{"formula": "hexagonal Au₂Nb", "sg": "P6/mmm", "measured": "a = 4.61, c = 2.72 Å (diffraction)", "xc": "r²SCAN", "a-axis length [angstrom]": 4.662, "c lattice constant [angstrom]": 2.743}
{"formula": "monoclinic MoF₅", "sg": "C2/m", "measured": "a = 9.65, b = 14.245, c = 5.31 Å (293 K, powder XRD, on the paper's own axes)", "xc": "PBE", "remark": "it relaxed far from the starting structure", "a-axis length [angstrom]": 10.471, "unit-cell parameter b [angstrom]": 14.897, "c lattice constant [angstrom]": 6.128, "∠(a, c) [°]": 86.90}
{"formula": "orthorhombic CdEuGeS₄", "sg": "Ama2", "xc": "LAK", "a-axis length [angstrom]": 10.368, "unit-cell parameter b [angstrom]": 10.330, "c lattice constant [angstrom]": 6.559}
{"formula": "monoclinic MnSiO₃", "sg": "P2₁/c", "xc": "PBE0", "a-axis length [angstrom]": 9.553, "unit-cell parameter b [angstrom]": 9.335, "c lattice constant [angstrom]": 5.373, "∠(a, c) [°]": 101.82}
{"formula": "tetragonal AlNaGe", "sg": "P4/nmm", "measured": "a = 4.164, c = 7.427 Å (diffraction)", "xc": "r²SCAN+D4", "a-axis length [angstrom]": 4.133, "c lattice constant [angstrom]": 7.322}
{"formula": "tetragonal LaOCl", "sg": "P4/nmm", "measured": "a = 4.119, c = 6.883 Å", "xc": "PBE+D3", "a-axis length [angstrom]": 4.100, "c lattice constant [angstrom]": 6.882}
{"formula": "MnWO4", "sg": "P2/c", "measured": "a = 4.83, b = 5.76, c = 4.998 Å (300 K, neutron powder diffraction, on the paper's own axes)", "xc": "revPBE+D3", "remark": "D3 may have made this false", "a-axis length [angstrom]": 4.753, "unit-cell parameter b [angstrom]": 5.759, "c lattice constant [angstrom]": 4.996, "∠(a, c) [°]": 91.07}
{"formula": "Na2Ti2As2O", "sg": "I4/mmm", "measured": "a = 4.081, c = 15.331 Å (anti-K2NiF4 type, 310 K, powder neutron diffraction)", "xc": "PBEsol", "a-axis length [angstrom]": 4.021, "c lattice constant [angstrom]": 15.238}
{"formula": "cubic CaTiO3", "sg": "Pm-3m", "measured": "a = 3.81 Å (perovskite (E2_1), indexed as cubic perovskite type)", "xc": "HSE06", "a-axis length [angstrom]": 3.841}
{"formula": "hexagonal Os₂La", "sg": "P6₃/mmc", "measured": "a = 5.419, c = 9.083 Å (MgZn2 type (C14))", "xc": "PBEsol", "a-axis length [angstrom]": 5.317, "c lattice constant [angstrom]": 9.154}
{"formula": "orthorhombic PdSe2", "sg": "Pbca", "measured": "a = 5.72, b = 5.8, c = 7.67 Å (diffraction, on the paper's own axes)", "xc": "r²SCAN", "a-axis length [angstrom]": 5.759, "unit-cell parameter b [angstrom]": 5.901, "c lattice constant [angstrom]": 8.147}
{"formula": "monoclinic GdK₃F₆", "sg": "P2₁/c", "measured": "a = 6.376, b = 6.592 Å (single crystal, single-crystal X-ray diffraction, on the paper's own axes)", "xc": "LDA", "a-axis length [angstrom]": 6.168, "unit-cell parameter b [angstrom]": 6.447, "c lattice constant [angstrom]": 10.481, "∠(a, c) [°]": 123.74}
{"formula": "alpha-SnSe", "measured": "a = 11.501, b = 4.153, c = 4.445 Å (orthorhombic Pnma layered, 295 K, earlier experimental crystal structure, on the paper's own axes)", "xc": "BEEF-vdW", "a-axis length [angstrom]": 12.069, "unit-cell parameter b [angstrom]": 4.229, "c lattice constant [angstrom]": 4.708}
{"formula": "cubic Cu₃N", "sg": "Pm-3m", "measured": "a = 3.81 Å (D0_9)", "xc": "r²SCAN+D3", "a-axis length [angstrom]": 3.768}
{"formula": "orthorhombic VPbO₃Cl", "sg": "Pnma", "measured": "a = 10.058, b = 5.289, c = 7.187 Å (single crystal, 298 K, single-crystal X-ray diffraction, on the paper's own axes)", "xc": "vdW-DF3-opt2", "a-axis length [angstrom]": 10.068, "unit-cell parameter b [angstrom]": 5.270, "c lattice constant [angstrom]": 7.141}
{"formula": "rhombohedral GeTe", "measured": "a = 4.156, c = 10.663 Å (rhombohedral)", "xc": "r²SCAN", "a-axis length [angstrom]": 4.187, "c lattice constant [angstrom]": 11.058}
{"formula": "orthorhombic KYTe₂O₆", "sg": "Pnma", "measured": "a = 13.563, b = 5.991, c = 8.56 Å (298 K, diffraction, on the paper's own axes)", "xc": "PBEsol", "a-axis length [angstrom]": 13.400, "unit-cell parameter b [angstrom]": 6.019, "c lattice constant [angstrom]": 8.520}
{"formula": "Magnéli phase V₅O₉", "measured": "a = 5.467, b = 7.007 Å (X-ray diffraction, on the paper's own axes)", "xc": "PBE", "a-axis length [angstrom]": 5.509, "unit-cell parameter b [angstrom]": 7.057, "c lattice constant [angstrom]": 8.401, "unit-cell parameter α [°]": 69.26, "∠(a, c) [°]": 75.21, "unit-cell parameter γ [°]": 70.67}
{"formula": "cubic Rh₃Nb", "sg": "Pm-3m", "measured": "a = 3.865 Å (L1_2)", "xc": "PBE", "a-axis length [angstrom]": 3.892}
{"formula": "monoclinic Ni₃Ta", "measured": "a = 4.532, b = 5.125, c = 8.632 Å (quoted cell, on the paper's own axes)", "xc": "rVV10", "a-axis length [angstrom]": 4.573, "unit-cell parameter b [angstrom]": 5.159, "c lattice constant [angstrom]": 8.700, "∠(a, c) [°]": 100.82}
{"formula": "xenotime YbPO₄", "measured": "a = 6.824, c = 5.98 Å (zircon)", "xc": "SCAN", "a-axis length [angstrom]": 6.795, "c lattice constant [angstrom]": 5.952}
{"formula": "β-RuP₄", "measured": "a = 4.713 Å (diffraction, on the paper's own axes)", "xc": "r²SCANh", "a-axis length [angstrom]": 4.718, "unit-cell parameter b [angstrom]": 7.151, "c lattice constant [angstrom]": 7.525, "unit-cell parameter α [°]": 111.11, "∠(a, c) [°]": 90.38, "unit-cell parameter γ [°]": 100.50}
{"formula": "hexagonal CdSe", "measured": "a = 6.05 Å", "xc": "r²SCAN+D4", "a-axis length [angstrom]": 4.324, "c lattice constant [angstrom]": 7.050}
{"formula": "orthorhombic MoO₃", "measured": "a = 13.856, b = 3.698, c = 3.962 Å (diffraction, on the paper's own axes)", "xc": "vdW-DF-cx", "a-axis length [angstrom]": 14.394, "unit-cell parameter b [angstrom]": 3.695, "c lattice constant [angstrom]": 3.894}
{"formula": "monoclinic SrHI₃O₉", "sg": "P2₁/c", "xc": "AM05", "a-axis length [angstrom]": 7.073, "unit-cell parameter b [angstrom]": 16.315, "c lattice constant [angstrom]": 7.400, "∠(a, c) [°]": 92.70}
{"formula": "monoclinic YK₃F₆", "sg": "P2₁/c", "measured": "a = 6.338, b = 6.543 Å (single crystal, single-crystal X-ray diffraction, on the paper's own axes)", "xc": "PBEsol", "a-axis length [angstrom]": 6.283, "unit-cell parameter b [angstrom]": 6.538, "c lattice constant [angstrom]": 10.853, "∠(a, c) [°]": 124.26}
{"formula": "green phase CuY₂BaO₅", "measured": "a = 12.179, b = 5.659, c = 7.132 Å (293 K, diffraction, on the paper's own axes)", "xc": "BLYP", "a-axis length [angstrom]": 12.357, "unit-cell parameter b [angstrom]": 5.759, "c lattice constant [angstrom]": 7.378}
{"formula": "hexagonal CrH", "sg": "P6₃/mmc", "measured": "a = 2.719, c = 4.433 Å (powder, 8 K, neutron diffraction)", "xc": "vdW-DF-cx", "a-axis length [angstrom]": 2.650, "c lattice constant [angstrom]": 4.307}
{"formula": "trigonal In₃Pd₂", "sg": "P-3m1", "measured": "a = 4.535, c = 5.512 Å (D5_13)", "xc": "revTPSS", "a-axis length [angstrom]": 4.513, "c lattice constant [angstrom]": 5.530}
{"formula": "monoclinic Ti₆Na₂O₁₃", "sg": "C2/m", "xc": "r²SCAN", "a-axis length [angstrom]": 15.088, "unit-cell parameter b [angstrom]": 3.725, "c lattice constant [angstrom]": 9.202, "∠(a, c) [°]": 98.88}
{"formula": "1T-CrTe₂", "measured": "a = 3.796, c = 6.026 Å (1.6 K, neutron powder diffraction)", "xc": "HSEsol", "a-axis length [angstrom]": 3.839, "c lattice constant [angstrom]": 5.905}
{"formula": "orthorhombic Nd₂Te₃", "sg": "Pnma", "measured": "a = 12.186, b = 4.387, c = 11.869 Å (153 K, diffraction, on the paper's own axes)", "xc": "optB86b-vdW", "a-axis length [angstrom]": 12.298, "unit-cell parameter b [angstrom]": 4.400, "c lattice constant [angstrom]": 11.891}